{"compound": "Mg2RuRhNi4C2", "space_group": "I4/mmm", "method": "PBEsol", "formation energy [eV/atom]": -0.18}
{"compound": "rhombohedral W-Nb compound W4Nb", "space_group": "R-3m, #166", "method": "AM05", "density of states within about 0.2 eV of the Fermi level [states/eV per atom]": 0.388}
{"compound": "monoclinic potassium silver selenide KAg3Se2", "space_group": "C2/m, #12", "method": "r2SCAN", "lattice constant a [Å]": 16.54, "lattice constant b [Å]": 4.368, "lattice constant c [Å]": 8.868, "density [g/cm³]": 5.960, "mean distance to the nearest neighbour [Å]": 2.751, "β of the conventional cell [°]": 115.1, "experimental value": "a = 16.61, b = 4.384, c = 8.759 Å (crystal structure determination, on the paper's own axes)"}
{"compound": "HfTiO4", "space_group": "Pnc2", "system": "+2.4% biaxial strain in the (001) plane, other dimensions held", "method": "RPBE", "energy relative to the unstrained cell [meV/atom]": 16.90, "mean in-plane stress, positive in tension [GPa]": 9.512}
{"compound": "orthorhombic ordered Sn0.5Ge0.5O2", "space_group": "Cmmm, #65", "system": "[100] axis strained uniaxially by +4.5%", "method": "LDA", "volume [Å³/atom]": 10.7}
{"compound": "Co5Ni", "space_group": "P2/m", "system": "+0.75% biaxial strain in the (001) plane", "method": "CHGNet 0.3.0 (machine-learned potential)", "volume [Å³/atom]": 10.9}
{"compound": "trigonal NbSi5C3Ge3", "space_group": "P3m1, #156", "method": "GFN1-xTB (tight binding)", "volume [Å³/atom]": 16.5}
{"compound": "orthorhombic ordered CsSnCl1.5Br1.5", "space_group": "Pmm2, #25", "system": "-1.2% equibiaxial strain in (001)", "method": "HSE06", "calculated band gap [eV]": 1.24, "experimental value": "unstrained CsSnCl1.5Br1.5 (alloy, Pm-3m): band gap 2.26 eV (diffuse reflectance)"}
{"compound": "trigonal indium gallium aluminum nitride In3Ga2AlN6", "space_group": "P3m1, #156", "method": "PBEsol", "calculated smallest direct gap [eV]": 0.203}
{"compound": "trigonal TiW3C2N2", "space_group": "P3m1, #156", "system": "[1-100] axis strained uniaxially by +1.6%", "method": "PBE", "density of states within about 0.2 eV of the Fermi level [states/eV per atom]": 0.358}
{"compound": "LiCuSi", "space_group": "P-62m", "method": "WC", "calculated band gap [eV]": 0.00}
{"compound": "Sn4GeSi3", "space_group": "Pmm2", "method": "r2SCAN", "volume [Å³/atom]": 27.5}
{"compound": "Cu3Co", "space_group": "Fm-3m", "method": "EAM (force field)", "remark": "not the ground state", "volume [Å³/atom]": 12.2}
{"compound": "monoclinic ordered Bi2Se0.5Te2.5", "space_group": "Cm, #8", "system": "at a pressure of 4 GPa", "method": "vdW-DF-cx", "calculated band gap [eV]": 0.00}
{"compound": "gamma-Si3N4", "space_group": "Fd-3m", "method": "PBE", "calculated smallest direct gap [eV]": 3.381, "experimental value": "band gap 4.8 eV (cubic spinel, powder, soft X-ray absorption and emission spectroscopy)"}
{"compound": "orthorhombic Sb2B3As5", "space_group": "Fmm2, #42", "system": "at a pressure of 0.5 GPa", "method": "LDA", "volume [Å³/atom]": 18.7}
{"compound": "ZrAl2Sn", "space_group": "Pmm2", "method": "PBE", "remark": "doubtful", "mean Fermi velocity [10⁵ m/s]": 4.806}
{"compound": "orthorhombic ordered Ge0.5SiSn0.5C", "space_group": "Imm2, #44", "system": "-0.75% equibiaxial strain in (010)", "method": "PET-OMat-S (machine-learned potential)", "energy relative to the unstrained cell [meV/atom]": 1.393, "mean in-plane stress, positive in tension [GPa]": -1.970}
{"compound": "tetragonal HgBa2Ca2Mn3O8", "space_group": "P4/mmm, #123", "method": "PBEsol", "density of states within about 0.4 eV of the Fermi level [states/eV per atom]": 0.292, "spin polarisation near the Fermi level [%]": 28.44, "largest spin moment on one atom [μB]": 3.209}
{"compound": "B2 cobalt aluminide", "method": "vdW-DF-cx", "volume [Å³/atom]": 11.3}
{"compound": "cubic SrZrO3", "space_group": "Pm-3m", "method": "optB88-vdW", "volume [Å³/atom]": 14.5, "experimental value": "SrZrO3 (Pnma): volume 13.79 Å³/atom (diffraction)"}
{"compound": "monoclinic ordered Hf0.25Ti0.75Si0.5Ge0.5", "space_group": "Pm, #6", "method": "RPBE", "calculated band gap [eV]": 0.00}
{"compound": "hexagonal titanium molybdenum nitride TiMoN2", "space_group": "P-6m2, #187", "system": "+1.6% equibiaxial strain in (0001)", "method": "PBEsol", "volume [Å³/atom]": 9.9}
{"compound": "cubic STO", "space_group": "Pm-3m, #221", "method": "LAK", "volume [Å³/atom]": 12.3, "experimental value": "volume 11.91 Å³/atom (diffraction)"}
{"compound": "tetragonal lanthanum yttrium scandium oxide LaYSc2O6", "space_group": "P4/mmm, #123", "method": "r2SCAN", "electron effective mass [m_e]": 0.64}
{"compound": "orthorhombic magnesium hafnium oxide MgHf2O5", "space_group": "Cmcm, #63", "method": "SCAN", "remark": "doubtful: it includes the strain energy of another functional's geometry", "formation energy [eV/atom]": -3.68}
{"compound": "tetragonal strontium titanium zirconium oxide SrTi2ZrO6", "space_group": "P4/mmm, #123", "method": "PBEsol", "formation energy [eV/atom]": -2.88}
{"compound": "orthorhombic Ba-Sn compound Ba2Sn", "space_group": "Pnma, #62", "system": "[001] axis strained uniaxially by +4.5%", "method": "HSE06", "calculated band gap [eV]": 0.40}
{"compound": "orthorhombic Hf2GeO6", "space_group": "Immm, #71", "method": "HSE06", "calculated smallest direct gap [eV]": 2.608}
{"compound": "wurtzite gallium arsenide", "method": "r2SCAN+D3(BJ)-ATM", "remark": "without LO-TO splitting", "highest zone-center phonon [cm-1]": 270, "experimental value": "GaAs (P63mc): highest zone-centre phonon 267 cm⁻¹ (nanostructure, Raman scattering at room temperature)"}
{"compound": "AlB3N4", "space_group": "Imm2", "method": "PET-MAD-S 1.6+D3(BJ) (machine-learned potential)", "lowest optical phonon at the zone centre (negative if imaginary) [cm⁻¹]": -205.7}
{"compound": "tetragonal PbSnSSe", "space_group": "P4/mmm, #123", "system": "uniaxial strain ∥ [110]: +2%, transverse dimensions constant", "method": "LDA", "remark": "without LO-TO splitting", "highest zone-center phonon [cm-1]": 117}